DFT results

DFT (r2SCAN) run on InZnCu₂ [Pnma] finished: volume = 14.6 Å³/atom
DFT (r2SCAN) run on Ba₃Si₂O₄Te₃ [R3m] finished: volume = 25.6 Å³/atom
r2SCAN+rVV10 run on Ag₃CsS₂ [C2/m] finished: volume = 23.7 Å³/atom; vs measured: volume = 24.09 Å³/atom (diffraction)
DFT (r2SCAN) run on Li2CaGeO4 [I-42m] finished: volume = 10.8 Å³/atom; vs measured: volume = 10.89 Å³/atom (diffraction)
r2SCAN+rVV10 run on indium vanadate-V finished: volume = 10.9 Å³/atom; vs measured: InVO4 (Cmcm): volume = 13.53 Å³/atom (diffraction)
DFT (r2SCAN) run on BeIr₂Li [P6̄m2] finished: volume = 12.4 Å³/atom
DFT (r2SCAN) run on ordered K₀.₅Na₀.₅GaAl [P4mm] finished: volume = 24.6 Å³/atom
r2SCAN+rVV10 run on CuRbSe [Cmcm] finished: volume = 31.8 Å³/atom
r2SCAN+rVV10 run on AlAuGeS₄ [I4̄] finished: volume = 21.2 Å³/atom
DFT (r2SCAN) run on ZrSc₂S₄ [P4/mmm] finished: volume = 19.6 Å³/atom
DFT (PBEsol) run on Co₄Y₄La [Immm] finished: volume = 20.9 Å³/atom
DFT (r2SCAN) run on ThSb [Fm-3m] finished: volume = 32.4 Å³/atom; vs measured: volume = 31.52 Å³/atom (diffraction)
r2SCAN+rVV10 run on BiBTeO₅ [P1] finished: volume = 14.1 Å³/atom
DFT (r2SCAN) run on RuZn [P4/nmm] finished: volume = 13.5 Å³/atom
DFT (r2SCAN) run on Ca2MgAl2 [Immm] finished: volume = 26.7 Å³/atom
r2SCAN+rVV10 run on CsBr₄Cl [P2₁/m] finished: volume = 34.6 Å³/atom